formula  symmetry  experiment  method  result
intermetallic Fe3Au5  P2/m  -  PET-OMat-S (machine-learned potential)  G_Hill 25.50 GPa; modulus of elasticity (Hill average) 71.82 GPa; highest Γ-point phonon frequency of the simulation cell 192.2 cm-1
cadmium aluminum gallium sulfide Cd2Al3GaS8  C2  -  SevenNet-0 (machine-learned potential)  G_Hill 19.96 GPa; modulus of elasticity (Hill average) 50.48 GPa; highest Γ-point phonon frequency of the simulation cell 417.9 cm-1; mixing enthalpy with respect to I-4 CdGa2S4 and I-4 CdAl2S4 0.386 meV atom⁻¹; ν_H 0.265; longitudinal sound speed in the polycrystalline material 4.416 km/s
lithium copper hafnium selenide LiCuHf2Se5  Cmcm  -  MACE-MPA-0+D3(BJ) (machine-learned potential)  G_Hill 24.69 GPa; modulus of elasticity (Hill average) 62.98 GPa; highest Γ-point phonon frequency of the simulation cell 226.5 cm-1; ν_H 0.275; longitudinal sound speed in the polycrystalline material 3.322 km/s; aggregate shear-wave velocity V_S 1.849 km/s
Al2PAs  Pmn21  -  PBEsol  G_Hill 42.37 GPa; modulus of elasticity (Hill average) 107.9 GPa; ν_H 0.274; Vickers hardness H_V from an empirical formula 6.398 GPa; longitudinal sound speed in the polycrystalline material 6.666 km/s
Mg4ZnO5  Immm  -  rigid-ion Morse (force field)  G_Hill 103.1 GPa; modulus of elasticity (Hill average) 257.9 GPa; ν_H 0.251; longitudinal sound speed in the polycrystalline material 8.516 km/s; aggregate shear-wave velocity V_S 4.913 km/s; θ_D from elastic constants 768.6 K
scandium indium aluminum nitride ScInAlN3  P2_1/m  -  MACE-MPA-0+D3(BJ) (machine-learned potential)  G_Hill 124.7 GPa; modulus of elasticity (Hill average) 315.4 GPa; highest Γ-point phonon frequency of the simulation cell 631.5 cm-1; ν_H 0.265; longitudinal sound speed in the polycrystalline material 8.124 km/s; aggregate shear-wave velocity V_S 4.596 km/s
Al5In3P3As2Sb3  Pm  -  PET-OMAD-S (machine-learned potential)  G_Hill 27.99 GPa; modulus of elasticity (Hill average) 72.46 GPa; highest Γ-point phonon frequency of the simulation cell 413.4 cm-1; mixing enthalpy with respect to Pm In8P3As2Sb3 and Pm Al8P3As2Sb3 12.58 meV atom⁻¹; ν_H 0.294; Vickers hardness H_V from an empirical formula 4.227 GPa
indium gallium aluminum antimonide InGaAl2Sb4  Cm  -  MACE-MPA-0 (machine-learned potential)  G_Hill 23.02 GPa; modulus of elasticity (Hill average) 59.51 GPa; ν_H 0.293; Vickers hardness H_V from an empirical formula 3.476 GPa; longitudinal sound speed in the polycrystalline material 4.040 km/s; aggregate shear-wave velocity V_S 2.187 km/s
Zn2Sn2As3P  C2  -  MACE-MPA-0+D3(BJ) (machine-learned potential)  G_Hill 27.44 GPa; modulus of elasticity (Hill average) 73.01 GPa; highest Γ-point phonon frequency of the simulation cell 319.2 cm-1; mixing enthalpy with respect to I-42d ZnSnAs2 and I-42d ZnSnP2 0.304 meV atom⁻¹; ν_H 0.330; longitudinal sound speed in the polycrystalline material 4.531 km/s
In5P3As2  Cm  -  GFN1-xTB (tight binding)  G_Hill 20.27 GPa; modulus of elasticity (Hill average) 54.76 GPa; ν_H 0.351; Vickers hardness H_V from an empirical formula 3.060 GPa
Sn4TeS3  Pm-3m  -  PET-OMat-S (machine-learned potential)  G_Hill 22.28 GPa; modulus of elasticity (Hill average) 58.58 GPa; highest Γ-point phonon frequency of the simulation cell 120.9 cm-1; ν_H 0.315; longitudinal sound speed in the polycrystalline material 3.933 km/s; aggregate shear-wave velocity V_S 2.044 km/s
hafnium titanium niobium germanide HfTiNb2Ge8  C222  -  PET-OMat-S (machine-learned potential)  G_Hill 82.78 GPa; modulus of elasticity (Hill average) 203.8 GPa; highest Γ-point phonon frequency of the simulation cell 283.1 cm-1; mixing enthalpy with respect to F222 TiNbGe4 and F222 HfNbGe4 -0.179 meV atom⁻¹; ν_H 0.231; longitudinal sound speed in the polycrystalline material 5.375 km/s
BiSbSeTe2  P2/m  -  PET-OMat-S+D3(BJ) (machine-learned potential)  G_Hill 16.38 GPa; modulus of elasticity (Hill average) 42.30 GPa; ν_H 0.291
intermetallic Cu3NiAl4  Im-3m  -  MACE-MPA-0 (machine-learned potential)  G_Hill 35.06 GPa; modulus of elasticity (Hill average) 96.96 GPa; highest Γ-point phonon frequency of the simulation cell 319.8 cm-1; mixing enthalpy with respect to Pm-3m NiAl and Pm-3m CuAl -14.89 meV atom⁻¹
Li2GeSeS2  Cc  -  PET-MAD-S 1.6 (machine-learned potential)  G_Hill 15.49 GPa; modulus of elasticity (Hill average) 40.26 GPa; highest Γ-point phonon frequency of the simulation cell 412.8 cm-1; mixing enthalpy with respect to Cc Li2GeS3 and Cc Li2GeSe3 10.15 meV atom⁻¹
PtSe2O5  C2/c  -  rVV10  G_Hill 18.04 GPa; modulus of elasticity (Hill average) 44.52 GPa; ν_H 0.234
hafnium zirconium oxide HfZr3O8  P1  -  MACE-MPA-0 (machine-learned potential)  G_Hill 94.65 GPa; modulus of elasticity (Hill average) 245.3 GPa; highest Γ-point phonon frequency of the simulation cell 673.5 cm-1; mixing enthalpy with respect to Pca21 HfO2 and Pca21 ZrO2 1.299 meV atom⁻¹; ν_H 0.296; longitudinal sound speed in the polycrystalline material 6.894 km/s
intermetallic Mn2Fe2Ni3Pt9  I4/mmm  -  PET-OMat-S (machine-learned potential)  G_Hill 87.41 GPa; modulus of elasticity (Hill average) 221.6 GPa; highest Γ-point phonon frequency of the simulation cell 240.6 cm-1; mixing enthalpy with respect to P4/mmm MnFeNi6 and P4/mmm MnFePt6 -31.08 meV atom⁻¹
SnPb2GeSi8  Cm  -  MACE-MPA-0 (machine-learned potential)  G_Hill 27.07 GPa; modulus of elasticity (Hill average) 71.33 GPa; highest Γ-point phonon frequency of the simulation cell 406.6 cm-1; mixing enthalpy with respect to Cm Sn3GeSi8 and Cm Pb3GeSi8 0.681 meV atom⁻¹
In3GaAs2P2  Amm2  -  PBEsol  G_Hill 31.63 GPa; modulus of elasticity (Hill average) 81.32 GPa; mixing enthalpy with respect to Amm2 In3GaP4 and Amm2 In3GaAs4 5.919 meV atom⁻¹; ν_H 0.285; Vickers hardness H_V from an empirical formula 4.776 GPa; longitudinal sound speed in the polycrystalline material 4.534 km/s
Al4AsP3  P-43m  -  GFN1-xTB (tight binding)  G_Hill 35.29 GPa; modulus of elasticity (Hill average) 90.63 GPa; highest Γ-point phonon frequency of the simulation cell 380.5 cm-1; mixing enthalpy with respect to F-43m AlP and F-43m AlAs -21.69 meV atom⁻¹; ν_H 0.284; Vickers hardness H_V from an empirical formula 5.329 GPa
cobalt iridium carbide Co2Ir2C  P4/mmm  -  PET-OMat-S (machine-learned potential)  G_Hill 75.70 GPa; modulus of elasticity (Hill average) 205.0 GPa; highest Γ-point phonon frequency of the simulation cell 602.6 cm-1
NaTiAsCl  R3m  -  PET-MAD-S 1.6 (machine-learned potential)  G_Hill 21.23 GPa; modulus of elasticity (Hill average) 54.06 GPa; second-order elastic constant C11 68.06 GPa; second-order elastic constant C12 19.75 GPa; second-order elastic constant C13 25.28 GPa; second-order elastic constant C33 83.72 GPa
B1 niobium carbide  -  shear modulus = 167 GPa (average shear modulus), Young's modulus = 580 GPa, C11 = 620 GPa (rock salt, single crystal), C12 = 200 GPa (rock salt, single crystal), C44 = 150 GPa (rock salt, single crystal), Poisson's ratio = 0.22 (experiment of Brown et al. 1966)  MACE-MPA-0 (machine-learned potential)  G_Hill 176.4 GPa; modulus of elasticity (Hill average) 450.1 GPa; second-order elastic constant C11 663.6 GPa; second-order elastic constant C12 170.2 GPa; second-order elastic constant C44 140.6 GPa; ν_H 0.276
Mn2V2O7  C2/m  -  CHGNet 0.3.0 (machine-learned potential)  G_Hill 18.40 GPa; modulus of elasticity (Hill average) 50.96 GPa; ν_H 0.385; longitudinal sound speed in the polycrystalline material 5.175 km/s; aggregate shear-wave velocity V_S 2.240 km/s; θ_D from elastic constants 317.8 K
indium gallium selenide InGaSe2  R3m  -  PET-MAD-S 1.6+D3(BJ) (machine-learned potential)  G_Hill 17.88 GPa; modulus of elasticity (Hill average) 44.96 GPa; second-order elastic constant C11 81.70 GPa; second-order elastic constant C12 23.51 GPa; second-order elastic constant C13 12.58 GPa; second-order elastic constant C33 38.76 GPa
scandium gold tin germanide Sc2Au2SnGe  P-4m2  -  PBEsol  G_Hill 47.49 GPa; modulus of elasticity (Hill average) 123.7 GPa; mixing enthalpy with respect to F-43m ScAuSn and F-43m ScAuGe 13.24 meV atom⁻¹; ν_H 0.303; longitudinal sound speed in the polycrystalline material 4.338 km/s; aggregate shear-wave velocity V_S 2.308 km/s
K2HCl  R-3m  -  PET-OMAD-S (machine-learned potential)  G_Hill 9.69 GPa; modulus of elasticity (Hill average) 24.05 GPa; second-order elastic constant C11 26.42 GPa; second-order elastic constant C12 8.80 GPa; second-order elastic constant C13 10.32 GPa; second-order elastic constant C33 27.54 GPa
intermetallic AgMg2  P6_3/mmc  -  PET-OMAD-S (machine-learned potential)  G_Hill 9.29 GPa; modulus of elasticity (Hill average) 25.98 GPa; second-order elastic constant C11 74.00 GPa; second-order elastic constant C12 28.10 GPa; second-order elastic constant C13 26.60 GPa; second-order elastic constant C33 70.24 GPa
barium strontium cadmium phosphide BaSrCd4P4  C2/m  -  PET-MAD-S 1.6 (machine-learned potential)  G_Hill 32.99 GPa; modulus of elasticity (Hill average) 82.38 GPa; highest Γ-point phonon frequency of the simulation cell 277.4 cm-1; mixing enthalpy with respect to P-3m1 BaCd2P2 and P-3m1 SrCd2P2 5.668 meV atom⁻¹; ν_H 0.249; longitudinal sound speed in the polycrystalline material 4.304 km/s
NaCl-type aluminum arsenide  -  AlAs (F-43m): shear modulus = 44 GPa, Young's modulus = 116 GPa  PET-OMAD-S (machine-learned potential)  G_Hill 30.41 GPa; modulus of elasticity (Hill average) 81.93 GPa; second-order elastic constant C11 186.9 GPa; second-order elastic constant C12 40.61 GPa; second-order elastic constant C44 15.29 GPa
Ag2InGaTe4  I-4  -  r2SCAN  G_Hill 16.23 GPa; modulus of elasticity (Hill average) 43.35 GPa; mixing enthalpy with respect to I-42d AgInTe2 and I-42d AgGaTe2 1.654 meV atom⁻¹; ν_H 0.336; longitudinal sound speed in the polycrystalline material 3.352 km/s; aggregate shear-wave velocity V_S 1.666 km/s